When ordered Sn₀.₅Si₂.₅N₄ in R3̄m is calculated with GGA-PBEsol, the elastic modulus C33 is 615.2 GPa, the elastic modulus C44 is 196.7 GPa, the Poisson's ratio (Voigt–Reuss–Hill average) is 0.193, the theoretical Vickers hardness (H_v, empirical model) is 31.91 GPa, the v_L (polycrystal) is 10.71 km/s and the transverse wave speed c_T in a polycrystalline solid is 6.609 km/s.

We ran PBE+D3(BJ) on MoOS in P4/nmm and found that its elastic modulus C33 is 75.21 GPa and its elastic modulus C44 is 4.28 GPa.

When ordered In₀.₂₅Ga₀.₇₅Te in P3m1 is calculated with PBE+D3(BJ), the elastic modulus C33 is 33.34 GPa, the elastic modulus C44 is 11.68 GPa and the Poisson's ratio (Voigt–Reuss–Hill average) is 0.240.

When tellurium-I is calculated with GGA-PBE, the elastic modulus C33 is 63.10 GPa, the elastic modulus C44 is 29.26 GPa, the Poisson's ratio (Voigt–Reuss–Hill average) is 0.213, the v_L (polycrystal) is 2.585 km/s, the transverse wave speed c_T in a polycrystalline solid is 1.561 km/s and the Debye temperature (elastic) is 157.0 K. Measurements on it find a C33 of 72.2 GPa (trigonal, single crystal), a C44 of 31.8 GPa (single crystal), a Poisson's ratio of 0.33 (hexagonal), a longitudinal speed of sound of 2610 m/s, a transverse speed of sound of 1.41 km/s (polycrystal, 98% dense, ultrasonic pulse-echo) and a Debye temperature of 153 K (low-temperature value).

We ran r2SCAN+rVV10 on In₃P₂As in P3m1 and found that its elastic modulus C33 is 128.2 GPa, its elastic modulus C44 is 28.12 GPa, its Poisson's ratio (Voigt–Reuss–Hill average) is 0.294, its theoretical Vickers hardness (H_v, empirical model) is 4.890 GPa, its v_L (polycrystal) is 4.683 km/s and its transverse wave speed c_T in a polycrystalline solid is 2.530 km/s.

We ran GGA-PBEsol on ScAl₃O₆ in R3̄ and found that its elastic modulus C33 is 306.1 GPa and its elastic modulus C44 is 80.57 GPa.

We ran GGA-PBE on ordered Si₀.₅Ge₀.₅ in P6̄m2 and found that its elastic modulus C33 is 177.3 GPa, its elastic modulus C44 is 43.33 GPa, its Poisson's ratio (Voigt–Reuss–Hill average) is 0.203, its theoretical Vickers hardness (H_v, empirical model) is 8.280 GPa, its v_L (polycrystal) is 6.215 km/s and its transverse wave speed c_T in a polycrystalline solid is 3.793 km/s.

We ran GGA-PBEsol on ZrSF2 in P4/mmm and found that its elastic modulus C33 is 317.8 GPa, its elastic modulus C44 is 21.61 GPa, its Poisson's ratio (Voigt–Reuss–Hill average) is 0.303, its v_L (polycrystal) is 6.905 km/s, its transverse wave speed c_T in a polycrystalline solid is 3.668 km/s and its Debye temperature (elastic) is 442.3 K.

When wurtzite MgO in P63mc is calculated with GGA-PBEsol, the elastic modulus C33 is 105.1 GPa, the elastic modulus C44 is 61.58 GPa, the Poisson's ratio (Voigt–Reuss–Hill average) is 0.339, the v_L (polycrystal) is 7.716 km/s, the transverse wave speed c_T in a polycrystalline solid is 3.811 km/s and the Debye temperature (elastic) is 559.0 K. As measured, MgO (Fm-3m) has a Poisson's ratio of 0.183 (300 K, isotropic average from single-crystal constants), a transverse speed of sound of 6.05 km/s (298 K) and a Debye temperature of 940 K. As measured, MgO (periclase, Fm-3m) has a longitudinal speed of sound of 9.692 km/s (298 K, isotropic average from single crystal, ultrasonic interferometry).

We ran GGA-PBEsol on lithium zirconium nitride in P3̄m1 and found that its elastic modulus C33 is 205.6 GPa, its elastic modulus C44 is 108.4 GPa, its Poisson's ratio (Voigt–Reuss–Hill average) is 0.169, its v_L (polycrystal) is 8.233 km/s, its transverse wave speed c_T in a polycrystalline solid is 5.198 km/s and its Debye temperature (elastic) is 790.9 K.

When Mg₆SSe₅ in P3m1 is calculated with GGA-PBEsol, the elastic modulus C33 is 69.37 GPa, the elastic modulus C44 is 14.08 GPa, the Poisson's ratio (Voigt–Reuss–Hill average) is 0.361, the v_L (polycrystal) is 4.705 km/s, the transverse wave speed c_T in a polycrystalline solid is 2.191 km/s and the Debye temperature (elastic) is 249.5 K.

When NaCu₃OS in R3m is calculated with PBE+U+D3, the elastic modulus C33 is 89.22 GPa, the elastic modulus C44 is 4.05 GPa, the Poisson's ratio (Voigt–Reuss–Hill average) is 0.449, the v_L (polycrystal) is 3.538 km/s, the transverse wave speed c_T in a polycrystalline solid is 1.078 km/s and the Debye temperature (elastic) is 139.1 K.

We ran GGA-PBEsol on ordered GaP₀.₅Sb₀.₅ in P3m1 (with the lattice vectors of In₂PSb) and found that its elastic modulus C33 is 63.07 GPa, its elastic modulus C44 is 23.89 GPa, its Poisson's ratio (Voigt–Reuss–Hill average) is 0.038, its v_L (polycrystal) is 3.642 km/s, its transverse wave speed c_T in a polycrystalline solid is 2.525 km/s and its Debye temperature (elastic) is 262.1 K.

When SrAs2O6 in P-31m is calculated with GGA-PBE, the elastic modulus C33 is 141.5 GPa, the elastic modulus C44 is 42.77 GPa, the Poisson's ratio (Voigt–Reuss–Hill average) is 0.276, the v_L (polycrystal) is 6.298 km/s, the transverse wave speed c_T in a polycrystalline solid is 3.502 km/s and the Debye temperature (elastic) is 493.9 K.

We ran GGA-PBEsol on MgZnHf₂O₆ in R3 and found that its elastic modulus C33 is 225.5 GPa, its elastic modulus C44 is 49.44 GPa, its Poisson's ratio (Voigt–Reuss–Hill average) is 0.331, its v_L (polycrystal) is 5.557 km/s, its transverse wave speed c_T in a polycrystalline solid is 2.795 km/s and its Debye temperature (elastic) is 414.2 K.

When β-indium monoselenide is calculated with PBE+D3(BJ), the elastic modulus C33 is 38.05 GPa, the elastic modulus C44 is 8.73 GPa and the Poisson's ratio (Voigt–Reuss–Hill average) is 0.276.

When Sc₂S₂Se in P3̄m1 is calculated with PBE+D3(BJ), the elastic modulus C33 is 39.88 GPa, the elastic modulus C44 is 0.65 GPa and the Poisson's ratio (Voigt–Reuss–Hill average) is 0.417.

We ran DFT-LDA on 2H-tungsten telluride and found that its elastic modulus C33 is 74.33 GPa, its elastic modulus C44 is 32.28 GPa and its Poisson's ratio (Voigt–Reuss–Hill average) is 0.185.

When K2ClBr in P4/mmm is calculated with GGA-PBE, the elastic modulus C33 is 43.10 GPa, the elastic modulus C44 is 3.11 GPa, the Poisson's ratio (Voigt–Reuss–Hill average) is 0.312, the v_L (polycrystal) is 3.200 km/s, the transverse wave speed c_T in a polycrystalline solid is 1.673 km/s and the Debye temperature (elastic) is 178.2 K.

We ran r2SCAN+D3(BJ) on NaSnP in P6₃mc and found that its elastic modulus C33 is 48.70 GPa, its elastic modulus C44 is 16.70 GPa, its Poisson's ratio (Voigt–Reuss–Hill average) is 0.232, its v_L (polycrystal) is 4.223 km/s, its transverse wave speed c_T in a polycrystalline solid is 2.494 km/s and its Debye temperature (elastic) is 281.7 K.

When SnBrI in P3m1 is calculated with rev-vdW-DF2, the elastic modulus C33 is 19.36 GPa and the elastic modulus C44 is 7.36 GPa.

When Sn₂CGe in P4̄m2 is calculated with optB88-vdW, the elastic modulus C33 is 94.14 GPa, the elastic modulus C44 is 45.18 GPa, the Poisson's ratio (Voigt–Reuss–Hill average) is 0.247, the theoretical Vickers hardness (H_v, empirical model) is 5.735 GPa, the v_L (polycrystal) is 4.409 km/s and the transverse wave speed c_T in a polycrystalline solid is 2.555 km/s.

When In₂AlN₃ in I4̄m2 is calculated with GGA-PBE, the elastic modulus C33 is 192.8 GPa, the elastic modulus C44 is 94.04 GPa, the Poisson's ratio (Voigt–Reuss–Hill average) is 0.295, the theoretical Vickers hardness (H_v, empirical model) is 10.24 GPa, the v_L (polycrystal) is 6.297 km/s and the transverse wave speed c_T in a polycrystalline solid is 3.395 km/s.

We ran PBE+D3(BJ) on Bi₂OS₂ in P4/nmm and found that its elastic modulus C33 is 83.56 GPa and its elastic modulus C44 is 17.81 GPa.

We ran GGA-PBEsol on CdHgS2 in P-4m2 and found that its elastic modulus C33 is 72.02 GPa, its elastic modulus C44 is 24.83 GPa, its Poisson's ratio (Voigt–Reuss–Hill average) is 0.375, its v_L (polycrystal) is 3.652 km/s, its transverse wave speed c_T in a polycrystalline solid is 1.633 km/s and its Debye temperature (elastic) is 187.2 K.

We ran DFT-LDA on PbZnSeTe in R3m and found that its elastic modulus C33 is 38.50 GPa and its elastic modulus C44 is 7.75 GPa.

We ran GGA-PBEsol on Ge₅Si₉ in R3m and found that its elastic modulus C33 is 178.0 GPa, its elastic modulus C44 is 52.28 GPa, its Poisson's ratio (Voigt–Reuss–Hill average) is 0.221, its theoretical Vickers hardness (H_v, empirical model) is 8.773 GPa, its v_L (polycrystal) is 6.817 km/s and its transverse wave speed c_T in a polycrystalline solid is 4.080 km/s.

We ran GGA-PBEsol on Cu₂GaScO₄ in P3̄m1 and found that its elastic modulus C33 is 440.6 GPa and its elastic modulus C44 is 22.89 GPa.

When NbAu2 in P6/mmm (at 3 GPa) is calculated with GGA-PBEsol, the elastic modulus C33 is 462.9 GPa, the elastic modulus C44 is 51.64 GPa, the Poisson's ratio (Voigt–Reuss–Hill average) is 0.335, the v_L (polycrystal) is 4.534 km/s, the transverse wave speed c_T in a polycrystalline solid is 2.260 km/s and the Debye temperature (elastic) is 296.1 K.

When germanium diselenide in I4̄2d is calculated with GGA-PBEsol (remark: doubtful: it relaxed to a cell whose proportions differ from the given one's by over 8%), the elastic modulus C33 is 37.58 GPa, the elastic modulus C44 is 20.45 GPa, the Poisson's ratio (Voigt–Reuss–Hill average) is 0.253, the v_L (polycrystal) is 2.657 km/s, the transverse wave speed c_T in a polycrystalline solid is 1.529 km/s and the Debye temperature (elastic) is 167.4 K.

When Mg₂SnSiO₆ in R3 is calculated with r²SCAN, the elastic modulus C33 is 279.4 GPa, the elastic modulus C44 is 85.56 GPa, the Poisson's ratio (Voigt–Reuss–Hill average) is 0.256, the v_L (polycrystal) is 8.030 km/s, the transverse wave speed c_T in a polycrystalline solid is 4.601 km/s and the Debye temperature (elastic) is 707.6 K.

We ran GGA-PBE on Sr2Hg4CdSn in R-3m and found that its elastic modulus C33 is 55.90 GPa and its elastic modulus C44 is 6.05 GPa.